VSnS<sub>2</sub>Se<sub>2</sub>, nanosheet by WC (remark: doubtful) -> largest local magnetic moment (spin contribution) 0.582 Bohr magnetons
monoclinic Ag<sub>3</sub>Cr<sub>2</sub>NiO<sub>6</sub> [C2/m, #12] by r2SCAN -> largest local magnetic moment (spin contribution) 2.820 Bohr magnetons
Sr2MnO4 [I4/mmm] by PBEsol (remark: not the ground state) -> largest local magnetic moment (spin contribution) 2.595 Bohr magnetons; vs experiment: ordered moment 2.42 μB (K2NiF4 type, for Mn, along c, neutron diffraction)
trigonal HfZrCrN<sub>3</sub> [P3m1, #156] by HSE06 -> largest local magnetic moment (spin contribution) 2.277 Bohr magnetons
monoclinic Na<sub>7</sub>Ni<sub>5</sub>AgO<sub>10</sub> [Cm, #8] by r2SCAN -> largest local magnetic moment (spin contribution) 1.030 Bohr magnetons
trigonal Ba<sub>3</sub>NiTa<sub>2</sub>O<sub>9</sub> [P-3m1, #164] by WC -> largest local magnetic moment (spin contribution) 1.601 Bohr magnetons
monoclinic BaVFeO<sub>4</sub> [Cm, #8] by r2SCAN -> largest local magnetic moment (spin contribution) 3.860 Bohr magnetons
Mn2NCl [R-3m] by HSEsol (remark: not the ground state) -> largest local magnetic moment (spin contribution) 3.816 Bohr magnetons
monoclinic Na<sub>2</sub>CoSnO<sub>4</sub> [C2/m, #12], (001) biaxial strain, ε = +1% by PBE -> largest local magnetic moment (spin contribution) 2.499 Bohr magnetons, E<sub>strained</sub> − E<sub>unstrained</sub> 1.400 meV/atom, avg. in-plane stress (+ = tension) 1.855 GPa
orthorhombic GdCoAl<sub>4</sub> [Pmma, #51] by PBE+U -> largest local magnetic moment (spin contribution) 6.930 Bohr magnetons
monoclinic CuMn<sub>2</sub>SbSe<sub>4</sub> [Cm, #8] by mBJ -> largest local magnetic moment (spin contribution) 4.199 Bohr magnetons
rhombohedral SrTi<sub>2</sub>B<sub>2</sub>O<sub>7</sub> [R32, #155] by PBE -> largest local magnetic moment (spin contribution) 0.789 Bohr magnetons
hexagonal Gd<sub>2</sub>IrGa<sub>3</sub> [P6<sub>3</sub>/mmc, #194] by PBE+U -> largest local magnetic moment (spin contribution) 6.990 Bohr magnetons
trigonal Sr<sub>2</sub>GeMnO<sub>6</sub> [P-3m1, #164] by PBE0 (remark: not the ground state) -> largest local magnetic moment (spin contribution) 2.609 Bohr magnetons
ramsdellite MnO<sub>2</sub> [Pnma, #62] by LDA (remark: not the ground state) -> largest local magnetic moment (spin contribution) 2.962 Bohr magnetons; vs experiment: MnO2 (P42/mnm): ordered moment 2.34 μB (for Mn)
CrPSe4, sheet by PBEsol -> largest local magnetic moment (spin contribution) 2.664 Bohr magnetons
hexagonal LuMn<sub>2</sub>NiGa<sub>2</sub> [P-62m, #189] by PBE -> largest local magnetic moment (spin contribution) 2.690 Bohr magnetons
AuCrS2 [R3m] by revPBE -> largest local magnetic moment (spin contribution) 2.708 Bohr magnetons
orthorhombic Sb<sub>2</sub>Co<sub>2</sub>Ga<sub>2</sub>O<sub>9</sub> [Pbam, #55] by PBE+U -> largest local magnetic moment (spin contribution) 0.000 Bohr magnetons
hexagonal BaSrMn<sub>2</sub>O<sub>6</sub> [P6<sub>3</sub>/mmc, #194] by PBEsol (remark: not the ground state) -> largest local magnetic moment (spin contribution) 2.636 Bohr magnetons
orthorhombic VO<sub>2</sub> [Pmc2<sub>1</sub>, #26], (001) biaxial strain, ε = +4.5% by revTPSS (remark: not the ground state) -> largest local magnetic moment (spin contribution) 0.949 Bohr magnetons, E<sub>strained</sub> − E<sub>unstrained</sub> 42.35 meV/atom, avg. in-plane stress (+ = tension) 14.41 GPa
spinel CdCr2S4 [Fd-3m], spins ferromagnetic by vdW-DF-cx -> largest local magnetic moment (spin contribution) 2.873 Bohr magnetons; vs experiment: CdCr2S4 (normal cubic spinel, Fd-3m): ordered moment 3 μB (single crystal, for Cr, 2 K, SQUID magnetometry)
rhombohedral Li<sub>8</sub>MnO<sub>6</sub> [R-3, #148] by PBE+U -> largest local magnetic moment (spin contribution) 3.150 Bohr magnetons
rhombohedral Sb<sub>2</sub>FeGaO<sub>6</sub> [R3, #146], (0001) biaxial strain, ε = -3% by PBEsol -> largest local magnetic moment (spin contribution) 3.901 Bohr magnetons, avg. in-plane stress (+ = tension) -9.337 GPa